RbBaBi [P63/mmc] by HSE => theoretical energy gap 0.43 eV
BaSbAsO6 [P312], at 16 GPa by GGA-PBEsol => theoretical energy gap 3.65 eV
tetragonal dimolybdenum nitride by HSE => theoretical energy gap 0.00 eV [experimental value: Mo2N (phase not stated): band gap 0 eV (a metal, no gap)]
Zn5Hg3S8 [P3m1] by r²SCAN => theoretical energy gap 0.74 eV
PbBaSr2Te4 [P2/m] by evGW@r²SCAN => theoretical energy gap 2.88 eV
ordered Mg0.25Cd0.5Zn0.25Te [P-42m] by revM11 => theoretical energy gap 5.95 eV
ordered Cd0.25Mg0.75S0.75Se0.25 [R3m] by GGA-PBEsol => theoretical energy gap 2.13 eV
NbV3Ni8 [Immm] by r²SCAN+SOC => theoretical energy gap 0.00 eV
Pt3TeS3Se2 [P3m1] by HSEsol => theoretical energy gap 0.00 eV
RhAl2Au3S6 [C2/m] by DSH => theoretical energy gap 2.74 eV
AlGa2As3 [P-3m1], on the lattice of In2AlAs3 by HSE => theoretical energy gap 0.00 eV
In2Ag2MgSr [P-3m1], +1.5% shear strain between [1-100] and [0001] by HISS+SOC => theoretical energy gap 0.00 eV
ZrSr6O8 [Fm-3m], at 8 GPa by DD-RSH-CAM => theoretical energy gap 7.01 eV
AgIrMg4Ge2 [P-6m2] by HSE => theoretical energy gap 0.00 eV
CuBa2O2Se [P4/mmm] by OFR2 => theoretical energy gap 0.00 eV
ordered ZnS0.75Te0.25 [R3m], -3% uniaxial strain along [0001] by rSCAN => theoretical energy gap 0.81 eV
Al7P5As2 [R3m] by LDA => theoretical energy gap 1.14 eV
ZrHfNbN3 [P3m1], -2.25% biaxial strain in the (0001) plane, other dimensions held by optPBE-vdW => theoretical energy gap 0.00 eV
B20 NiSi [P213], +2.4% uniaxial strain along [111] by r²SCAN+rVV10 => theoretical energy gap 0.00 eV [experimental value: unstrained NiSi (Pnma): band gap 0 eV (metallic, no gap)]
Al6AsP2Sb3 [C2/m] by BEEF-vdW => theoretical energy gap 0.00 eV
LiScSe2 [P-3m1] by r²SCAN => theoretical energy gap 1.38 eV
Al2SiO5 [Cmcm] by GGA-PBEsol => theoretical energy gap 5.60 eV [experimental value: Al2SiO5 (Pnma): band gap 9.1 eV (single crystal, XPS valence edge plus core-level electron energy loss onset)]
SrO [P63/mmc] by WC => theoretical energy gap 2.94 eV [experimental value: SrO (Fm-3m): band gap 5.8 eV]
AuCu2SbS4 [I-42m], -2% uniaxial strain along [001] by r²SCAN => theoretical energy gap 0.00 eV